Computed values

Experiment gives LaNiO3 (R-3c) a volume of 11.25 Å³/atom (diffraction). With MACE-MPA-0 (machine-learned potential), we obtain for LaNiO3 (space group R-3c) an atomic volume of 11.9 Å³/atom.
As measured, K2Te (Fm-3m) at ambient pressure has a volume of 46.50 Å³/atom (diffraction). Calculations on antifluorite potassium telluride (at p = 1.5 GPa) with DFT-PBEsol yield an atomic volume of 40.3 Å³/atom.
In experiments on MgF2 (P42/mnm) at ambient pressure, the volume is 10.73 Å³/atom (diffraction). Calculations on sellaite (magnesium fluoride) (at p = 4 GPa) with PET-OMat-S (machine-learned potential) yield an atomic volume of 10.9 Å³/atom.
Calculations on zinc-blende beryllium sulfide (+1.6% [111] uniaxial strain) with DFT-PBEsol yield an atomic volume of 14.4 Å³/atom.
With DFT-r2SCAN, we obtain for CdZnS2 (space group P-4m2) an atomic volume of 22.3 Å³/atom.
With PET-MAD-S 1.6+D3(BJ) (machine-learned potential), we obtain for zinc-blende aluminum phosphide (space group F-43m) an atomic volume of 20.2 Å³/atom.
Calculations on HfSnS4 (space group I-4) with DFT (LDA) (remark: doubtful: it relaxed to a cell whose proportions differ from the given one's by over 8%) yield an atomic volume of 25.4 Å³/atom.
In experiments on RuAl (Pm-3m), the volume is 13.39 Å³/atom (diffraction). With DFT-PBE, we obtain for B2 ruthenium aluminide (space group Pm-3m) an atomic volume of 13.5 Å³/atom.
With DFT-PBEsol, we obtain for WNb<sub>2</sub>CN<sub>2</sub> (space group P-6m2) an atomic volume of 10.6 Å³/atom.
As measured, CaS (Fm-3m) has a volume of 23.03 Å³/atom (diffraction). Calculations on NaCl-type calcium sulfide with PBEsol+D3 yield an atomic volume of 22.0 Å³/atom.
Experiment gives unstrained K4ZnAs2 (R-3m) a volume of 36.67 Å³/atom (293 K, diffraction). With DFT-PBEsol, we obtain for potassium zinc arsenide (K<sub>4</sub>ZnAs<sub>2</sub>) (space group R-3m) (under biaxial strain of -1% in the (0001) plane) an atomic volume of 35.1 Å³/atom.
With PET-OMAD-S (machine-learned potential), we obtain for GaAlSb2 (space group P-4m2) (-1.2% biaxial strain in the (001) plane) an atomic volume of 28.5 Å³/atom.
With PET-OMAD-S (machine-learned potential), we obtain for SnGe (space group F-43m) (-1.5% biaxial strain in the (001) plane) an atomic volume of 28.1 Å³/atom.
Calculations on ordered PbTe<sub>0.25</sub>S<sub>0.75</sub> (space group Pm-3m) with DFT (LDA) yield an atomic volume of 26.5 Å³/atom.
Experimentally, unstrained Cu (Fm-3m) has a volume of 11.49 Å³/atom (180 K, diffraction). Calculations on fcc copper (under biaxial strain of -2.4% in the (001) plane) with DFT-PBEsol yield an atomic volume of 11.1 Å³/atom.
Calculations on yttrium gallium nitride (YGaN<sub>2</sub>) (space group P-4m2) (at p = 2.5 GPa) with DFT-PBEsol yield an atomic volume of 14.2 Å³/atom.